According to r²SCAN+D3(BJ)-ATM, cadmium at the arsenic position (Cd_As) (site 2 of 2) in orpiment (arsenic trisulfide) (1/16 substitution) has a net spin moment of the cell of 1 μB and a largest spin moment on one atom of 0.270 μB.

At the PBEsol+DMFT level, Cr2MnSe4 (No. 227) shows a largest lasting moment of a d shell in the paramagnet of 4.742 μB and a largest instantaneous moment of a d shell of 4.771 μB.

According to r²SCAN, neutral antimony on the zinc site (Sb_Zn) in Zn2Au2Ca3Sb4 (No. 164) (44-atom simulation cell) has a mean outward shift of the defect site's first shell of neighbours of 0.234 Å and a largest shift of a host atom of 0.770 Å.

According to r²SCAN, the Nb2Ti2ZrN5(110) surface (No. 107) (film 6.5 angstroms in thickness) has a work function of 2.75 eV.

At the WC level, the Mo2W4Ta3(10-10) surface (No. 164) (film 7.8 angstroms in thickness) shows a work function of 4.15 eV.

According to HSE06, chromium at the vanadium position (Cr_V) in VMg3O4 (No. 65) (1/4 substitution) has a lattice constant a of 5.979 Å, a lattice constant b of 8.573 Å, a lattice constant c of 2.964 Å, a mean distance from the doped site to its 6 nearest neighbours of 2.160 Å and a change in volume per atom of 0.460 %.

According to r²SCAN, a neutral nitrogen monovacancy (V_N) (site 1 of 3) in AlGa2N3 (No. 115) (48-atom simulation cell) (remark: doubtful) has a net spin moment of the cell of 1 μB.

According to PBEsol, a (100) surface slab of Ag6Pt5 (≈9-Å-thick layer, film plane {211} in the underlying cubic frame, outermost Pt exchanged for Au) has a work function of 4.93 eV.

At the r²SCAN+D3(BJ) level, potassium lead tribromide (No. 63) shows a hole mass (harmonic mean over directions) of 0.724 m_e.

According to PBEsol, TiWO4 (No. 26) has a formation energy of -2.32 eV/atom.

At the PBEsol level, antimony at the molybdenum position (Sb_Mo) (11-fold site) in Al8Mo3 (No. 12) (1/9 substitution) shows a substitution energy of 2.97 eV.

At the r²SCAN level, Cu4Sr4SOSe2F4 (No. 107) shows a volume of 16.8 Å³/atom.

According to r²SCAN, the AlAuNb(11-20) surface (No. 194) (film 4.4 angstroms in thickness) has a density of states within about 0.2 eV of the Fermi level of 0.587 states/eV per atom.

According to PBEsol, the Ni4PdS8(001) surface (No. 216) (film 9.4 angstroms in thickness) has a surface energy of 0.42 J/m2.

According to r²SCAN, LaLu7Si8O28 (P1) has a formation energy of -3.46 eV/atom.

According to HSE06, neutral antimony on the arsenic site (Sb_As) in In4AsSb3 (No. 2) (32-atom simulation cell) has a density of states within about 0.4 eV of the Fermi level of 0.472 states/eV per atom.

At the PBEsol level, the (110) surface of MnFeAl2 (Fm-3m) (4.1 Å film) shows a mean distance to the nearest neighbour of 2.548 Å, a distance between the film's outermost nuclei of 2.703 Å and a shortest distance between two atoms of 2.537 Å.

At the r²SCAN+rVV10 level, Zr6TeSSe10 (No. 1) shows a computed band gap of 0.51 eV.

Measurements on bulk ZnP2 (P43212) find a smallest direct gap of 2.46 eV (at an unstated temperature). At the HSE06 level, the zinc diphosphide(100) surface (No. 33) (film 18.4 angstroms in thickness) shows a computed smallest direct gap of 2.378 eV.

At the PBEsol level, the (110) surface of Sn2GeSi2 (C2/m) (8.2 Å film, hydrogen-capped) shows a surface energy relative to the bulk and H2 molecules of 0.333 J/m².

According to PBEsol, a neutral tantalum monovacancy (V_Ta) in Rh2TaMg (No. 139) (32-atom cell, chemical potentials of the pure elements) has a formation energy of 2.43 eV.

According to r²SCAN+SOC, arsenic at the tin position (As_Sn) in Sn3GaZr5 (No. 193) (1/12 substitution) has a density of states within about 0.4 eV of the Fermi level of 0.576 states/eV per atom.

At the LDA level, In3GaP2Sb2 (R3m) (remark: doubtful: it includes the strain energy of another functional's geometry) shows a formation energy of -0.14 eV/atom.

At the r²SCAN level, a neutral palladium monovacancy (V_Pd) in SnPdZr (No. 194) (36-atom cell, chemical potentials of the pure elements) shows a formation energy of 1.46 eV.

According to PBEsol, gold at the nickel position (Au_Ni) in AlNiPdHf (No. 186) (1/8 substitution) has a density of states within about 0.4 eV of the Fermi level of 0.522 states/eV per atom.

At the sX-LDA level, the (010) surface of Ga2Al3AsSb4 (Cm) (6.4 Å film) (remark: doubtful: it includes the strain energy of another functional's geometry) shows a surface energy of 0.75 J/m2.

At the PBEsol level, CaCs2Cl2I2 (No. 139) shows a formation energy of -2.07 eV/atom.

According to PET-MAD-S 1.6 (machine-learned potential), a neutral gallium monovacancy (V_Ga) in gallium antimonide (No. 166) (28-atom supercell, Ga-rich conditions) has a formation energy of 1.87 eV.

At the r²SCAN level, a neutral nickel monovacancy (V_Ni) (site 3 of 4) in Ni9TaSb2 (No. 123) (48-atom simulation cell) shows a density of states within about 0.4 eV of the Fermi level of 0.621 states/eV per atom.

According to r²SCAN+D3(BJ), the WUC2(001) surface (No. 62) (film 16.5 angstroms in thickness) has a surface energy of 3.58 J/m2.

At the r²SCAN level, the Pt5Fe4(110) surface (No. 139) (film 22.7 angstroms in thickness) shows a work function of 4.77 eV.

At the r²SCAN+D4 level, Al3BNP3 (No. 8) shows a formation energy of -0.52 eV/atom.